formula & space group & case & method & remark & result & expt. \\
\hline
cubic scandia & Ia-3, #206 & - & r2SCAN & - & crystal density 3.85 g/cm3; energy relative to the most stable decomposition products -312 meV atom⁻¹; crystal binding energy relative to isolated atoms 7.17 eV/atom & density = 3.84 g/cm³ (ceramic, 298 K), cohesive energy = 7.03 eV per atom (with the zero-point motion left in, extrapolated to 0 K, from enthalpies of formation and atomisation) \\
NbRh₄Pt₄ & I4/mmm, #139 & - & r2SCAN & - & average volume per atom 14.7 Å^3/atom & - \\
ScBC & P6₃/mmc, #194 & - & r2SCAN & - & bulk modulus K 231 GPa & - \\
Cu₂ZnSnSe₂S₂ & Fmm2, #42 & - & r2SCAN & - & shear modulus G 29 GPa; E-modulus 77 GPa & - \\
(102) MgGa₂GeN₄ surface & I-42m, #121 & - & r2SCAN & - & E_vac − E_VBM 5.26 eV & - \\
LaCuNb2O7 & P4/mmm & - & r2SCAN & - & bulk modulus K 147 GPa & - \\
Sr₃ScAu₄ & Im-3m, #229 & - & r2SCAN & - & net magnetic moment μ 0.00 μ_B/atom & - \\
Sr2ZnTeO6 & C2/m & (110) surface & r2SCAN & may be polar & surface energy per unit area 1.71 J m⁻² & - \\
SmCr₄Al₈ & I4/mmm, #139 & - & r2SCAN & - & formation energy from the elements -0.31 eV/atom & - \\
FeBe & P4/mmm, #123 & - & r2SCAN & - & bulk modulus K 159 GPa & - \\
NaBa₃SbO₆ & R-3c, #167 & - & HSE06 & - & theoretical E_g (direct) 4.84 eV & - \\
(010) Ti₂Sn₃ surface & Cmce, #64 & - & r2SCAN & - & vacuum work function 4.40 eV & - \\